Computed values

Si2N2O [Cmc2_1, no. 36] was studied in HSEsol, where its calculated E_g equals 6.47 eV.
Within PBE, ordered InP0.8As0.2 [I-4m2, no. 119] (biaxial ε_∥ = +1.5%, (001) plane) (remark: doubtful: the gap is so narrow that the bands may be crossed or inverted) is found to have a calculated E_g of 0.07 eV.
TiO2 [Pca2_1, no. 29] (lattice parameters set to ZrO2 values) was studied in LDA, where its calculated E_g equals 2.05 eV. Experiment gives unstrained TiO2 (phase not stated) a band gap of 3.05 eV (above 800 K).
Within MS2, GaB2P3 [I-4m2, no. 119] is found to have a calculated E_g of 0.93 eV.
An ultrathin sheet of Bi4O3Te3 was studied in PBE, where its calculated E_g equals 0.50 eV.
MnPtPdNi [Pmmm] (+1.8% shear strain between [001] and [100]) was studied in PW91, where its calculated E_g equals 0.00 eV.
Within HSE06@PBE, beta-Pb3P2O8 [R-3m] (+2% biaxial strain in the (11-20) plane) is found to have a calculated E_g of 4.52 eV.
Within HSEsol, ordered Hf0.75Ti0.25O2 [Amm2, no. 38] (lattice parameters set to Hf3ZrO8 values) is found to have a calculated E_g of 4.09 eV.
Rb2Ag2Ti2PN3 [Fmm2, no. 42] was studied in r²SCAN0, where its calculated E_g equals 1.89 eV.
Cr6RuIrN2 [P4/mmm] was studied in PBEsol, where its calculated E_g equals 0.00 eV.
Pt2Fe3 [I4/mmm] was studied in PBE, where its calculated E_g equals 0.00 eV.
Within HSE06@PBE, ordered Ga0.5Al1.5O3 [R3, no. 146] (shear strain of +1.5% between the [11-20] and [1-100] directions) (remark: doubtful: the step to a band edge, which was taken from another method's bands, may not hold here) is found to have a calculated E_g of 6.65 eV. In the lab, Ga0.5Al1.5O3 (alloy, R-3c) shows a band gap of 7.88 eV (film, XPS energy-loss onset).
Within HSE06@PBE, ordered CdSe0.5Te0.5 [P3m1, no. 156] (biaxial ε_∥ = +0.75%, (0001) plane) is found to have a calculated E_g of 0.86 eV.
quartz (SiO2) [P3_221, no. 154] (biaxial ε_∥ = -2%, (0001) plane) was studied in PBE, where its calculated E_g equals 5.95 eV. When unstrained SiO2 (hexagonal, P3121) is measured, the band gap is 8.9 eV (direct).
Y2Ga3Al3N8 [Pm] was studied in HSE06, where its calculated E_g equals 3.37 eV.
BiGeSbTe4 [I-4m2, no. 119] was studied in PBE, where its calculated E_g equals 0.00 eV. Measurements on BiGeSbTe4 (trigonal, R-3m) find a band gap of 0.2 eV.